Calculated properties

BaInSb in I41md was studied in GGA-PBEsol, where its crystal density equals 5.927 g/cm^3, its average nearest-neighbor distance equals 3.155 Å, its cell parameter a equals 4.763 Å, its c lattice constant equals 18.47 Å and its mean distance d_avg of the 3 nearest atoms from the Sb site equals 2.921 Å.
A15 Mo3Ga (biaxial ε_∥ = +0.75%, (001) plane) was studied in GGA-PBE, where its crystal density equals 9.613 g/cm^3, its average nearest-neighbor distance equals 2.558 Å, its shortest Ga–X distance (X in the first shell) equals 2.769 Å, its distance from gallium to the furthest atom in its first coordination sphere equals 2.795 Å and its perpendicular strain ε_⊥ along the (001) normal equals -0.450 %.
PdHf2 in Fm-3m was studied in GGA-PBE, where its crystal density equals 11.45 g/cm^3, its average nearest-neighbor distance equals 2.795 Å, its cell parameter a equals 6.455 Å and its mean distance d_avg of the 4 nearest atoms from the Hf site equals 2.795 Å.
Within PBE+D3(BJ), AlBP2 in P-3m1 is found to have a crystal density of 2.911 g/cm^3, an average nearest-neighbor distance of 2.105 Å, a cell parameter a of 3.258 Å, a c lattice constant of 12.38 Å and a mean distance d_avg of the 3 nearest atoms from the P site of 2.178 Å.
Within PBE+D3(BJ), ordered TiS0.5Se1.5 in P3m1 is found to have a crystal density of 5.066 g/cm^3, an average nearest-neighbor distance of 2.495 Å, a cell parameter a of 3.446 Å, a c lattice constant of 11.63 Å and a mean distance d_avg of the 6 nearest atoms from the Ti site of 2.508 Å.
GaB3N3As in Pmm2 was studied in PBE+D3(BJ), where its crystal density equals 3.302 g/cm^3, its average nearest-neighbor distance equals 1.498 Å, its cell parameter a equals 2.732 Å, its b-axis lattice constant equals 6.278 Å, its c lattice constant equals 6.424 Å and its mean distance d_avg of the 2 nearest atoms from the Ga site equals 1.830 Å.
TiNbS4 in I41/a was studied in GGA-PBEsol, where its crystal density equals 4.077 g/cm^3, its average nearest-neighbor distance equals 2.341 Å, its cell parameter a equals 5.987 Å, its c lattice constant equals 12.23 Å and its min. NN distance for Nb equals 2.521 Å.
SiAl2 in P6222 was studied in GGA-PBEsol, where its crystal density equals 2.917 g/cm^3, its average nearest-neighbor distance equals 2.723 Å, its cell parameter a equals 4.752 Å, its c lattice constant equals 7.165 Å and its mean distance d_avg of the 10 nearest atoms from the Si site equals 2.746 Å.
AuLi2AsTe4 in P-42m was studied in GGA-PBEsol, where its crystal density equals 5.600 g/cm^3, its average nearest-neighbor distance equals 2.666 Å, its cell parameter a equals 6.179 Å and its mean distance d_avg of the 4 nearest atoms from the Te site equals 2.676 Å.
antiperovskite CdCNi3 was studied in GGA-PBEsol, where its crystal density equals 9.014 g/cm^3, its average nearest-neighbor distance equals 2.063 Å, its cell parameter a equals 3.811 Å and its mean distance d_avg of the 12 nearest atoms from the Cd site equals 2.695 Å. In experiments on it, a = 3.844 Å (powder).
Within GGA-PBE, Cu3Pd5 in I4/mmm is found to have a crystal density of 10.58 g/cm^3, an average nearest-neighbor distance of 2.706 Å, a cell parameter a of 5.480 Å, a c lattice constant of 7.558 Å and a mean distance d_avg of the 12 nearest atoms from the Pd site of 2.717 Å.
SiGe7 in Pmm2 was studied in GGA-PBE, where its crystal density equals 4.745 g/cm^3, its average nearest-neighbor distance equals 2.464 Å, its cell parameter a equals 4.051 Å, its b-axis lattice constant equals 8.102 Å, its c lattice constant equals 5.721 Å and its mean distance d_avg of the 4 nearest atoms from the Si site equals 2.445 Å.
ZrSe2 in P42/nmc was studied in GGA-PBE, where its crystal density equals 5.681 g/cm^3, its average nearest-neighbor distance equals 2.700 Å, its cell parameter a equals 4.653 Å, its c lattice constant equals 6.729 Å and its mean distance d_avg of the 2 nearest atoms from the Se site equals 2.700 Å. Experiment gives ZrSe2 (P-3m1) a density of 5.47 g/cm³.
Within PBE+D3(BJ), AlB3P4 in Imm2 is found to have a crystal density of 2.267 g/cm^3, an average nearest-neighbor distance of 1.910 Å, a cell parameter a of 3.336 Å, a b-axis lattice constant of 13.47 Å, a c lattice constant of 5.977 Å and a P-site bond distance averaged over the first neighbor shell of 1.911 Å.
Within GGA-PBEsol, CaMg2AsBi in P3m1 is found to have a crystal density of 4.740 g/cm^3, an average nearest-neighbor distance of 2.816 Å, a cell parameter a of 4.535 Å, a c lattice constant of 7.329 Å and a mean distance d_avg of the 7 nearest atoms from the As site of 2.892 Å.
CdBeSeTe in P3m1 was studied in GGA-PBE, where its crystal density equals 5.219 g/cm^3, its average nearest-neighbor distance equals 2.407 Å, its cell parameter a equals 4.166 Å, its c lattice constant equals 6.942 Å and its mean distance d_avg of the 4 nearest atoms from the Be site equals 2.454 Å.